Calculated properties

## CrFeNi14 [P4/mmm], Au substituting for Ni (site 1 of 5), 1 in 28
r2SCAN results
density of states within about 0.4 eV of the Fermi energy: 1.052 states/eV per atom
spin polarisation in the vicinity of the Fermi level: -42.57 %
M$_{tot}$ per cell: 30.26 Bohr magnetons
highest spin magnetic moment among all atomic sites: 3.200 Bohr magnetons

## V$_{6}$WO$_{12}$ [R-3], neutral O-site vacancy (4-fold site), 38-atom cell
r²SCAN+D3(BJ)-ATM results
density of states within about 0.4 eV of the Fermi energy: 0.309 states/eV per atom
spin polarisation in the vicinity of the Fermi level: 90.12 %
M$_{tot}$ per cell: 24 Bohr magnetons
highest spin magnetic moment among all atomic sites: 1.639 Bohr magnetons

## Pt$_{9}$Zn$_{2}$Sn [P4/mmm], Cu dopant on a Pt site (site 1 of 4), 1 in 18
r²SCAN+rVV10 results
density of states within about 0.4 eV of the Fermi energy: 0.608 states/eV per atom

## Hf$_{3}$CoSi$_{3}$ [C2/m], Sb dopant on a Si site (next to 3 Co, 5 Hf and 1 Si), 8.33% Sb
r2SCAN results
remark: doubtful: the average over energy may be far from the value at the Fermi level itself, and can even change the other way
density of states within about 0.4 eV of the Fermi energy: 0.494 states/eV per atom

## CsCl-type OsSi
PBEsol results
density of states within about 0.4 eV of the Fermi energy: 0.157 states/eV per atom

## TaPd6Bi [P4/mmm], neutral Pd vacancy (next to 8 Pd and 4 Ta), 32-atom cell
vdW-DF3-opt1 results
density of states within about 0.4 eV of the Fermi energy: 0.568 states/eV per atom

## MnFeNiGa [F-43m], Al substituting for Ga, 1 in 8
r2SCAN results
density of states within about 0.4 eV of the Fermi energy: 0.627 states/eV per atom
spin polarisation in the vicinity of the Fermi level: 55.40 %
M$_{tot}$ per cell: 32.81 Bohr magnetons
highest spin magnetic moment among all atomic sites: 3.244 Bohr magnetons

## Ti5Co3 [P4/mmm], Pd substituting for Co (13-fold site), 1 in 12
r2SCAN results
density of states within about 0.4 eV of the Fermi energy: 0.767 states/eV per atom
spin polarisation in the vicinity of the Fermi level: 16.52 %
M$_{tot}$ per cell: 7.349 Bohr magnetons
highest spin magnetic moment among all atomic sites: 1.423 Bohr magnetons

## MgLaCuGa [F-43m]
HSE06 results
density of states within about 0.4 eV of the Fermi energy: 0.363 states/eV per atom

## W4ZrTiMo2S16 [Amm2]
rev-vdW-DF2 results
density of states within about 0.4 eV of the Fermi energy: 0.293 states/eV per atom
excess enthalpy over a mechanical mixture of Pmm2 W$_{2}$TiMoS$_{8}$ and Pmm2 W$_{2}$ZrMoS$_{8}$: 0.782 meV per atom

## La5Sn3Cl [P63/mcm], Se substituting for Cl, 1 in 4
r2SCAN results
density of states within about 0.4 eV of the Fermi energy: 0.725 states/eV per atom

## Ba$_{3}$Cu$_{3}$Si$_{2}$ [R-3m], neutral Ba antisite on the Cu site, 32-atom cell
r2SCAN results
density of states within about 0.4 eV of the Fermi energy: 0.476 states/eV per atom

## AlB2-type MnB$_{2}$
GAM results
remark: doubtful: it relaxed to a cell whose proportions differ from the given one's by over 8%
density of states within about 0.4 eV of the Fermi energy: 0.189 states/eV per atom
highest spin magnetic moment among all atomic sites: 2.299 Bohr magnetons
lab value: ordered moment = 2.6 μB (powder, for Mn, neutron diffraction)

## Sn2Si6C7Ge [R3m], neutral Sn vacancy (site 1 of 2), 48-atom cell
r2SCAN results
density of states within about 0.4 eV of the Fermi energy: 0.141 states/eV per atom

## ScAsTe [P4/nmm]
r²SCAN+SOC results
density of states within about 0.4 eV of the Fermi energy: 0.299 states/eV per atom

## Hf$_{3}$Zr$_{2}$CN$_{4}$ [I4/mmm]
r²SCAN+SOC results
remark: doubtful
density of states within about 0.4 eV of the Fermi energy: 0.255 states/eV per atom